[HSE06 hybrid DFT] Sc3MnIn2 (space group P4/mmm) (remark: doubtful): energy of formation = -0.39 eV per atom
[r2SCAN meta-GGA] HgCd3Se2Te2 (space group Cmm2): calculated smallest direct gap = 0.499 eV
[HSE06 hybrid DFT] Fe5W3 (space group #155): density of states within about 0.2 eV of the Fermi level = 0.502 states/eV per atom, spin polarisation near the Fermi level = 33.64 %, shear modulus (Hill average) = 70.63 GPa, Young's modulus (Hill average) = 188.2 GPa, elastic constant C11 = 267.5 GPa, elastic constant C12 = 117.0 GPa
[DFT (PBEsol)] BiCs2LaS4 (space group #10), at the lattice parameters of Cs2LaBiSe4: calculated smallest direct gap = 2.017 eV
[HSE06 hybrid DFT] GeSSc2 (space group #194): energy of formation = -1.45 eV per atom
[DFT-LDA] CuAu-ordered InGaP2 (space group P-4m2): volume = 22.2 Å³ per atom
[MACE-MPA-0 (machine-learned potential)] Cr4TiV (space group #216), at the lattice parameters of TiTaCr4 (remark: without LO-TO splitting): top optical phonon = 296 cm⁻¹
[DFT (PBEsol)] AlAs2GaMg2O2 (space group #7) (remark: doubtful): mean electronic relative permittivity = 8.249, long-wavelength refractive index (mean over directions) = 2.872
[r2SCAN meta-GGA] Cu2MnGeS2Te2 (space group Fmm2): density = 5.184 g/cm³, mean distance to the nearest neighbour = 2.388 Å, lattice constant a = 8.095 Å, lattice constant b = 8.122 Å, lattice constant c = 11.19 Å, mean distance from the Mn site to its 4 nearest neighbours = 2.588 Å
[DD-RSH-CAM] cubic BAs (space group F-43m), +1.6% uniaxial strain along [110]: calculated smallest direct gap = 3.922 eV [expt.: unstrained BAs (F-43m): smallest direct gap 4.12 eV (298 K, ellipsometry)]
[DFT (PBEsol)] BaO8P2Si (space group #12), under 3 GPa: volume = 12.0 Å³ per atom
[r2SCAN meta-GGA] Zr3Cu4Ga2 (space group P-62m): volume = 16.0 Å³ per atom
[SevenNet-0 (machine-learned potential)] In3Al2P2Sb3 (space group R3m): energy of formation = -0.18 eV per atom
[DFT (PBEsol)] BeCdSSe (space group #156) (remark: without LO-TO splitting): top optical phonon = 604 cm⁻¹
[r2SCAN-L] Mo2Cu (space group I4/mmm), on the lattice of Mo2Al: density of states within about 0.2 eV of the Fermi level = 1.016 states/eV per atom, mean Fermi velocity = 3.092 10⁵ m/s
[HSE06 hybrid DFT] SrMg5P4 (space group P-3m1): mean electron mass = 0.48 electron masses
[rVV10] Mo2Se5Te3Ti2 (space group #156), +3% equibiaxial strain in (0001), other strain components zero: lowest optical phonon at the zone centre (negative if imaginary) = 10.15 cm⁻¹
[r2SCAN meta-GGA] Al6NbNi4Ta (space group #139): volume = 13.3 Å³ per atom
[DFT (PBEsol)] Cl2KTl (space group #166): volume = 31.2 Å³ per atom
[PET-MAD-S 1.6+D3(BJ) (machine-learned potential)] alpha-sodium cobalt oxide: mean lattice thermal conductivity at 300 K = 44.13 W/(m K), lattice thermal conductivity across the c axis at 300 K = 58.30 W/(m K), lattice thermal conductivity along the c axis at 300 K = 15.79 W/(m K), mean lattice thermal conductivity at 300 K with a single isotope of each element = 44.16 W/(m K) [expt.: thermal conductivity 37 W/(m K) (in the basal plane, 300 K)]
[r2SCAN meta-GGA] CsI3Zn (space group #36), under 1.5 GPa: volume = 39.6 Å³ per atom
[rigid-ion Morse (force field)] tetragonal rutile tin dioxide, uniaxially strained by -1.2% along [100]: energy relative to the unstrained cell = 0.950 meV/atom, uniaxial stress, positive in tension = -2.115 GPa
[r2SCAN meta-GGA] Ag5In (space group R32): calculated band gap = 0.00 eV
[r2SCAN+rVV10] Al3GaN3Sb (space group #156): energy of formation = -1.05 eV per atom
[r2SCAN+rVV10] TaCo2B4 (space group Immm): volume = 8.3 Å³ per atom
[r2SCAN+SOC] Ge3C (space group Imm2): density of states within about 0.2 eV of the Fermi level = 0.189 states/eV per atom
[GAM] CaClO6Tl (space group #149): energy of formation = -0.16 eV per atom
[rev-vdW-DF2] PtS7Sn3Te (space group #160): energy of formation = -0.41 eV per atom
[r2SCAN meta-GGA] LiO6Rb5 (space group #44): mean electron mass = 0.72 electron masses
[r2SCAN meta-GGA] AlB2-type titanium diboride (space group #191), -1.2% isotropic strain within the (10-10) plane: density of states within about 0.2 eV of the Fermi level = 0.123 states/eV per atom, energy relative to the unstrained cell = 5.165 meV/atom, mean in-plane stress, positive in tension = -8.300 GPa
[optB88-vdW] Cu4Hg (space group #87), uniaxially strained by -1% along [110]: density of states within about 0.2 eV of the Fermi level = 0.272 states/eV per atom
[r2SCAN meta-GGA] fergusonite lanthanum niobate, +1% isotropic strain within the (010) plane: lowest optical phonon at the zone centre (negative if imaginary) = 98.22 cm⁻¹, mean electronic relative permittivity = 4.392, long-wavelength refractive index (mean over directions) = 2.096 [expt.: unstrained LaNbO4 (C2/c): refractive index 2.2 (at 589 nm, greatest principal value)]